Simulation summary

LDA gives L21 AlRu₂Ti (remark: doubtful) an average DOS within approximately ±0.4 eV of the Fermi level of 0.713 states/eV per atom.
PBE0@PBE gives a (110)-oriented antifluorite PtK₂Cl₆ surface [#225] (3.4-Å-thick slab) an E_vac − E_VBM of 8.3 eV.
PBE predicts that a (001)-oriented monoclinic MoP₄ surface [#15] (8.1-Å-thick slab) has an average DOS within approximately ±0.2 eV of the Fermi level of 0.370 states/eV per atom.
LDA predicts that orthorhombic ordered In₀.₂Ga₀.₄Al₀.₄P [#44] has a harmonic average of the effective mass of holes over crystal directions of 0.256 m₀, an arithmetic mean of the Voigt and Reuss shear moduli of 46.37 GPa, an E_Hill of 117.8 GPa, a Poisson's ratio from the Hill-averaged bulk and shear moduli of 0.270 and a theoretical Vickers hardness (H_v, empirical model) of 7.001 GPa.
PBE predicts that GaN has an atomic volume of 12 Å³/atom. In experiments on it, the volume is 11.52 Å³/atom (diffraction).
PBEsol predicts that Cd substituting for Ga (site 2 of 3) in Ga4AlB3N8 [Pmm2] (1 in 8) (remark: doubtful: it includes the strain energy of another functional's geometry) has a ΔE_sub of 4.0 eV.
revPBE gives a (100)-oriented orthorhombic TiHfN surface [#65] (7.0-Å-thick slab) an average DOS within approximately ±0.2 eV of the Fermi level of 0.707 states/eV per atom.
PBE0@PBE gives the (11-20) surface of MgZnO2 [R-3m] (7.5 Å film) a calculated minimum direct band gap of 3.344 eV. In the lab, MgZnO2 (alloy, P63mc) shows a band gap of 4.5 eV (film).
WC predicts that the (111) surface of W [Im-3m] (3.6 Å film) (remark: doubtful: it includes the strain energy of another functional's geometry) has a specific surface energy of 3.8 J m⁻². In the lab, W (bcc, Im-3m) shows a mean surface energy of 2.8 J/m².
PW91 predicts that a neutral Ge vacancy (6-fold site) in Pt4Ge3Si3 [P-6m2] (30-atom cell) has an average DOS within approximately ±0.4 eV of the Fermi level of 0.348 states/eV per atom.
PBE predicts that the (11-20) surface of AlInN2 [R-3m] (6.1 Å film) has an E_vac − E_F of 4.7 eV.
RPBE predicts that gold on the cadmium site (site 1 of 5) in monoclinic ZnCd₅SSe₅ [#8] (10% Au doping) (remark: doubtful: the moment doesn't fit the electron count, so bands are partly filled on this k-mesh) has a total spin moment m_s of the cell of 0.598 μB and a highest spin moment of any atom of 0.149 μB.